Calculations on PZT 50/50 (P4mm) with PBE+U yield an atomic volume of 14 Å^3/atom. Calculations on rock-salt hafnium nitride (Fm-3m) with PBEsol yield an atomic volume of 11 Å^3/atom. In experiments on it, the volume is 11.53 Å³/atom (diffraction). Calculations on 4H-germanium (P6_3/mmc) with revPBE yield an atomic volume of 24 Å^3/atom. In the lab, Ge (Fd-3m) shows a volume of 22.63 Å³/atom (298 K, diffraction). Calculations on tetradymite-type Sb2SeTe2 with LDA yield an atomic volume of 29 Å^3/atom. Measurements on it find a volume of 30.32 Å³/atom (302 K, diffraction). With PET-OMAD-S (machine-learned potential), we obtain for SnSi6Ge7 (C2) (-0.5% (100) biaxial strain) an atomic volume of 22 Å^3/atom. Calculations on Y2In3AlN6 (Cm) with PET-OMAD-S (machine-learned potential) yield an atomic volume of 13 Å^3/atom. Calculations on AgBi2S3Br (P2_1/m) (-2.4% strain applied along the [100] axis) with PBEsol yield an atomic volume of 23 Å^3/atom. Calculations on TaNbWC3 (P3m1) (-1% (0001) biaxial strain) with r2SCAN yield an atomic volume of 11 Å^3/atom. Calculations on Sn3Si4Ge7 (R3m) (+0.5% (0001) biaxial strain) with CHGNet 0.3.0 (machine-learned potential) (remark: doubtful: it relaxed to a cell whose proportions differ from the given one's by over 8%) yield an atomic volume of 25 Å^3/atom. Calculations on AlB3N4 (P-6m2) (under 0.5 GPa pressure) with optB86b-vdW yield an atomic volume of 11 Å^3/atom. With revPBE, we obtain for CdSnF6 (R-3) an atomic volume of 17 Å^3/atom. As measured, it has a volume of 15.06 Å³/atom (diffraction). Calculations on Mg3Zn5O8 (Amm2) with rigid-ion Morse (force field) yield an atomic volume of 12 Å^3/atom. With PBE, we obtain for manganese germanium nitride (P3m1) (+2% (0001) biaxial strain) (remark: not the ground state) an atomic volume of 12 Å^3/atom. With LDA, we obtain for Mg2Cu3Ag (R-3m) an atomic volume of 15 Å^3/atom. With MACE-MPA-0 (machine-learned potential), we obtain for MgZn2O3 (Cmc2_1) (Cmc21 atomic arrangement with 56% mixed pairs) an atomic volume of 12 Å^3/atom. Calculations on orthorhombic palladium disulfide (Pbca) with LDA yield an atomic volume of 18 Å^3/atom. Experimentally, PdS2 (Pbca) has a volume of 18.99 Å³/atom (diffraction). With PBE, we obtain for HfMoC (P3m1) an atomic volume of 14 Å^3/atom. With MACE-MPA-0 (machine-learned potential), we obtain for LaIr3 (R-3m) (+1% strain applied along the [1-100] axis) an atomic volume of 19 Å^3/atom. Calculations on KInHf2Se6 (Amm2) (under 6 GPa pressure) with PET-OMat-S (machine-learned potential) yield an atomic volume of 25 Å^3/atom. Calculations on InGa2P3 (P3m1) with LDA yield an atomic volume of 22 Å^3/atom. With PET-MAD-S 1.6 (machine-learned potential), we obtain for CdZnSeTe (Pmm2) (-2% biaxial strain in the (001) plane) an atomic volume of 28 Å^3/atom. Calculations on bulk Janus 3R-MoSSe (+2% strain applied along the [11-20] axis) with PBE+D3(BJ) yield an atomic volume of 19 Å^3/atom. Calculations on SnSi5 (Amm2) with PET-MAD-S 1.6 (machine-learned potential) yield an atomic volume of 22 Å^3/atom. With PBE, we obtain for AgBSi (P6_3/mmc) an atomic volume of 14 Å^3/atom. Calculations on In2AlSbAs2 (I-4m2) (-1% biaxial strain in the (001) plane) with PBE yield an atomic volume of 29 Å^3/atom. With r²SCAN+rVV10, we obtain for HfPtS4 (P2/m) (-2.4% (100) biaxial strain) an atomic volume of 20 Å^3/atom. Calculations on Ga4PAs3 (I-42m) (-4.5% biaxial strain in the (001) plane) with PET-OMat-S (machine-learned potential) yield an atomic volume of 22 Å^3/atom. With PET-OMat-S (machine-learned potential), we obtain for Hf3ZrTi2N6 (P-1) (+1.6% biaxial strain in the (001) plane) an atomic volume of 11 Å^3/atom. Calculations on Tl2CoGaF7 (Imma) with PBE+U yield an atomic volume of 16 Å^3/atom. Calculations on ZrTa3Nb4N8 (P3m1) (under 3 GPa pressure) with PBE yield an atomic volume of 11 Å^3/atom. Calculations on Nb8C5 (R-3m) with SevenNet-l3i5 (machine-learned potential) yield an atomic volume of 14 Å^3/atom. With r2SCAN, we obtain for zinc-blende tin carbide an atomic volume of 16 Å^3/atom.